Calculated properties

Task: estimate the r2SCAN result for SrAg5 in P6/mmm (biaxially strained by +1.5% in the (11-20) plane).
Answer: density of states within about 0.2 eV of the Fermi level 0.382 states/eV per atom, energy relative to the unstrained cell 2.614 meV/atom and mean in-plane stress, positive in tension 1.412 GPa

Q: What does LDA give for W3Pd in Pm-3n?
A: The density of states within about 0.2 eV of the Fermi level is 0.930 states/eV per atom.

Q: What does MVS give for TiFe2Co2Au in Imm2 (biaxially strained by +2% in the (001) plane) (remark: doubtful)?
A: The density of states within about 0.2 eV of the Fermi level is 0.643 states/eV per atom, the spin polarisation near the Fermi level is -30.86 % and the largest spin moment on one atom is 2.833 μB.

Q: What does r2SCAN give for Ir4PdPt3 in I4/mmm?
A: The density of states within about 0.2 eV of the Fermi level is 1.286 states/eV per atom.

Q: What does r2SCAN give for ZnNi2Ga in P4/mmm?
A: The density of states within about 0.2 eV of the Fermi level is 0.526 states/eV per atom, the mean Fermi velocity is 5.253 10⁵ m/s, the Drude plasma energy (mean over directions) is 6.651 eV, the Drude plasma energy (in the basal plane) is 6.642 eV, the Drude plasma energy (along c) is 6.670 eV and the resistivity times mean free path, ρλ (mean over directions) is 7.167 10⁻¹⁶ Ω m².

Q: What does PBEsol give for Nb5W in C2/m?
A: The density of states within about 0.2 eV of the Fermi level is 1.195 states/eV per atom, the shear modulus (Hill average) is 35.15 GPa, the Young's modulus (Hill average) is 99.62 GPa, the Poisson's ratio (Hill average) is 0.417, the longitudinal speed of sound in a polycrystal is 4.853 km/s and the transverse speed of sound in a polycrystal is 1.833 km/s.

Task: estimate the r²SCAN+rVV10 result for Hf2FeCu in Fm-3m.
Answer: density of states within about 0.2 eV of the Fermi level 0.654 states/eV per atom, mean Fermi velocity 3.916 10⁵ m/s, spin polarisation near the Fermi level -3.14 % and largest spin moment on one atom 1.482 μB

Q: What does LDA give for Pd2CuSn4 in R-3m (at 1 GPa)?
A: The density of states within about 0.2 eV of the Fermi level is 0.370 states/eV per atom.

Task: estimate the LDA result for CeFeGe3 in I4mm (uniaxial [001] strain of +2%, laterally clamped) (remark: doubtful: the average over energy may be far from the value at the Fermi level itself, and can even change the other way).
Answer: density of states within about 0.2 eV of the Fermi level 1.301 states/eV per atom

Q: What does r²SCAN+SOC give for YPdAgGe2 in I-4m2?
A: The density of states within about 0.2 eV of the Fermi level is 0.310 states/eV per atom.

Q: What does HSE06 give for Nb6VAl in Pm-3?
A: The density of states within about 0.2 eV of the Fermi level is 0.745 states/eV per atom.

Task: estimate the PBEsol result for TaCo2Al in Fm-3m (uniaxial [110] strain of -2.25%, laterally clamped).
Answer: density of states within about 0.2 eV of the Fermi level 0.489 states/eV per atom, mean Fermi velocity 2.774 10⁵ m/s, spin polarisation near the Fermi level 9.45 %, largest spin moment on one atom 0.964 μB, energy relative to the unstrained cell 8.124 meV/atom and uniaxial stress, positive in tension -8.964 GPa
When unstrained TaCo2Al (Fm-3m) is measured, the ordered moment is 0.75 μB (for Co).

Q: What does AM05 give for Ta3Mo5 in P4mm?
A: The density of states within about 0.2 eV of the Fermi level is 0.536 states/eV per atom.

Q: What does r2SCAN give for TiVGe in Pmm2?
A: The density of states within about 0.2 eV of the Fermi level is 0.668 states/eV per atom and the resistivity times mean free path, ρλ (mean over directions) is 14.41 10⁻¹⁶ Ω m².

Q: What does HSE03+SOC give for MgPt6Ga in P4/mmm?
A: The density of states within about 0.2 eV of the Fermi level is 0.575 states/eV per atom.

Q: What does TM give for Al (applied [001]–[110] shear of +2.25%)?
A: The density of states within about 0.2 eV of the Fermi level is 0.376 states/eV per atom, the mean Fermi velocity is 14.51 10⁵ m/s, the Drude plasma energy (mean over directions) is 12.17 eV, the resistivity times mean free path, ρλ (mean over directions) is 5.225 10⁻¹⁶ Ω m², the energy relative to the unstrained cell is 1.331 meV/atom and the shear stress is 1.290 GPa.
Measurements on unstrained Al (Fm-3m) find a plasma energy of 12.5 eV (Drude fit to optical data) and a product of resistivity and mean free path of 7.6 10⁻¹⁶ Ω m² (single crystal, by Fuchs' model, residual resistivity against thickness).

Task: estimate the r2SCAN result for BaHf2As2 in I4/mmm.
Answer: density of states within about 0.2 eV of the Fermi level 0.662 states/eV per atom, Drude plasma energy (mean over directions) 3.957 eV, Drude plasma energy (in the basal plane) 4.039 eV, Drude plasma energy (along c) 3.788 eV, resistivity times mean free path, ρλ (mean over directions) 15.57 10⁻¹⁶ Ω m² and resistivity times mean free path, ρλ (in the basal plane) 14.61 10⁻¹⁶ Ω m²

Task: estimate the AM05 result for W2Ni in I4/mcm.
Answer: density of states within about 0.2 eV of the Fermi level 1.001 states/eV per atom

Task: estimate the PBEsol result for CuPdP in F-43m.
Answer: density of states within about 0.2 eV of the Fermi level 0.491 states/eV per atom, mean Fermi velocity 7.804 10⁵ m/s, shear modulus (Hill average) 45.46 GPa, Young's modulus (Hill average) 124.6 GPa, elastic constant C11 215.3 GPa and elastic constant C12 131.9 GPa

Task: estimate the r2SCAN result for Nb3IrPd2 in P4/mmm.
Answer: density of states within about 0.2 eV of the Fermi level 0.738 states/eV per atom

Q: What does PBEsol+SOC give for Y3HfO in Pm-3m?
A: The density of states within about 0.2 eV of the Fermi level is 1.185 states/eV per atom.

Task: estimate the HSEsol result for Nb3Pd2 in I4/mmm.
Answer: density of states within about 0.2 eV of the Fermi level 0.595 states/eV per atom

Task: estimate the v2-sregTM result for Ru2Al3 in I4/mmm (applied [100]–[001] shear of +2.25%).
Answer: density of states within about 0.2 eV of the Fermi level 0.265 states/eV per atom

Task: estimate the HSE06 result for TiIr7 in Fm-3m (under biaxial strain of +2% in the (001) plane, other dimensions fixed).
Answer: density of states within about 0.2 eV of the Fermi level 0.712 states/eV per atom, energy relative to the unstrained cell 28.28 meV/atom and mean in-plane stress, positive in tension 15.28 GPa

Task: estimate the rMS-RPBEl result for Co2Si in P-62m.
Answer: density of states within about 0.2 eV of the Fermi level 0.224 states/eV per atom, spin polarisation near the Fermi level 7.02 % and largest spin moment on one atom 1.311 μB

Q: What does HSE06 give for V4InSiC2 in P-6m2?
A: The density of states within about 0.2 eV of the Fermi level is 0.372 states/eV per atom.

Q: What does r²SCAN+D3(BJ) give for HfTi2In3 in P-3m1?
A: The density of states within about 0.2 eV of the Fermi level is 0.775 states/eV per atom.

Q: What does optB86b-vdW give for ZnLaSn in P4/nmm?
A: The density of states within about 0.2 eV of the Fermi level is 0.561 states/eV per atom.

Task: estimate the r2SCAN result for InTe in Fm-3m (-3% uniaxial strain along [111]).
Answer: density of states within about 0.2 eV of the Fermi level 0.470 states/eV per atom, mean Fermi velocity 9.548 10⁵ m/s, energy relative to the unstrained cell 3.601 meV/atom and uniaxial stress, positive in tension -1.219 GPa

Q: What does LDA (VWN) give for TeO2 in Aea2?
A: The density of states within about 0.2 eV of the Fermi level is 0.043 states/eV per atom.

Q: What does WC give for Hf3ZrN4 in P4/mmm?
A: The density of states within about 0.2 eV of the Fermi level is 0.302 states/eV per atom.

Task: estimate the BEEF-vdW result for GaAl3N3P in P3m1.
Answer: density of states within about 0.2 eV of the Fermi level 0.153 states/eV per atom